Simulation summary

[PET-OMat-S (machine-learned potential)] NiTi [Pnma]: volume = 13.7 Å³ per atom [expt.: NiTi (P21/m): volume 13.68 Å³/atom (diffraction)]
[MACE-MPA-0 (machine-learned potential)] SrMg2Au4Al [R-3m]: volume = 21.3 Å³ per atom
[PBEsol] Al7P4Sb3 [R3]: volume = 23.8 Å³ per atom
[PET-MAD-S 1.6 (machine-learned potential)] γ-caesium lead iodide: volume = 46.1 Å³ per atom [expt.: volume 44.39 Å³/atom (293 K, diffraction)]
[PET-OMAD-S (machine-learned potential)] AuCuSn2 [P-3m1]: volume = 20.3 Å³ per atom
[PET-MAD-S 1.6 (machine-learned potential)] PbCd4SeTe4 [Fmmm]: volume = 28.4 Å³ per atom
[r²SCAN] Sc4CoSb [C2/c]: volume = 21.8 Å³ per atom
[PET-OMat-S (machine-learned potential)] CoNiSn4 [R-3m]: volume = 20.1 Å³ per atom
[r²SCAN+rVV10] HfZrIr2Ni2 [Pm]: volume = 15.6 Å³ per atom
[WC] ordered Sr0.75Ca0.25S [Cmmm]: volume = 25.8 Å³ per atom
[SCAN+rVV10] AlInGa4Te3S3 [Cm]: volume = 26.0 Å³ per atom
[r²SCAN+D3(BJ)] Bi6Se2S4Te3 [Cm]: volume = 29.5 Å³ per atom
[PET-OMAD-S (machine-learned potential)] LaAg2Zn [R-3m]: volume = 22.1 Å³ per atom
[r²SCAN] tantalum(IV) carbide (TaC) [P-62m]: volume = 12.2 Å³ per atom [expt.: TaC (Fm-3m): volume 11.04 Å³/atom (diffraction)]
[MACE-MPA-0 (machine-learned potential)] CaNbIr2Al [F222]: volume = 19.5 Å³ per atom
[PET-OMat-S (machine-learned potential)] TiMnIrGe [F-43m]: volume = 13.5 Å³ per atom
[HSE06] Y3ScC2Se2 [P3m1]: volume = 19.2 Å³ per atom
[PBEsol] Na2SnCl4 [Cmmm]: volume = 26.5 Å³ per atom
[MACE-MPA-0 (machine-learned potential)] ordered Ga0.4Al0.6Sb [Cm]: volume = 29.9 Å³ per atom
[PET-MAD-S 1.6 (machine-learned potential)] PbCl3 [Fm-3m]: volume = 38.8 Å³ per atom
[PBEsol] K2AgAuSeS [Cm]: volume = 25.5 Å³ per atom
[rev-vdW-DF2] ordered Sn0.75Ge0.25P [C2/m]: volume = 25.6 Å³ per atom
[SOGGA] Ba2UMnS2O4 [I4/mmm]: volume = 18.3 Å³ per atom
[r²SCAN] SrCaCu2P2 [P-3m1]: volume = 19.5 Å³ per atom
[MACE-MPA-0 (machine-learned potential)] La5Ta2O12 [C2/m]: volume = 15.8 Å³ per atom
[MACE-MPA-0 (machine-learned potential)] MoRh3Al2 [P4/mmm]: volume = 13.9 Å³ per atom
[r²SCAN] Nb4Ag3AuIn4 [Imm2]: volume = 18.8 Å³ per atom
[r²SCAN] MgHfAs2 [R-3m]: volume = 20.5 Å³ per atom
[HSE06+D3(BJ)] HfZrTaTe6 [Cm]: volume = 26.4 Å³ per atom
[r²SCAN+D3(BJ)] Sr2SeI2 [C2/m]: volume = 38.7 Å³ per atom
[PBEsol] KRhF6 [R-3]: volume = 14.8 Å³ per atom
[SevenNet-0 (machine-learned potential)] Pb6HfO8 [Fm-3m]: volume = 18.6 Å³ per atom